Benchmark for CaPd2As2 (I4/mmm)

Band gap. Calculations give 0.00 eV with WC, 0.00 eV with TPSS, 0.00 eV with RPBE, 0.00 eV with r2SCAN meta-GGA, 0.00 eV with DFT (PBE), 0.00 eV with AM05, 0.00 eV with SCAN, 0.00 eV with rSCAN, 0.00 eV with revTPSS, 0.00 eV with revPBE, 0.00 eV with DFT-LDA, 0.00 eV with HSE06 hybrid DFT, 0.00 eV with vdW-DF and 0.00 eV with DFT (PBEsol). Measurements give 0 eV (ThCr2Si2 type, collapsed tetragonal, a metal, no gap).

Debye temperature. Calculations give 261 K with r2SCAN meta-GGA and 260.9 K with DFT (PBEsol). Measurements give 276 K (ThCr2Si2-type, collapsed tetragonal, single crystal, calorimetric, low-temperature heat capacity).

Lattice constant a. Calculations give 4.302 Å with r2SCAN meta-GGA, 4.357 Å with DFT (PBE) and 4.282 Å with DFT (PBEsol). In the lab it is 4.299 Å.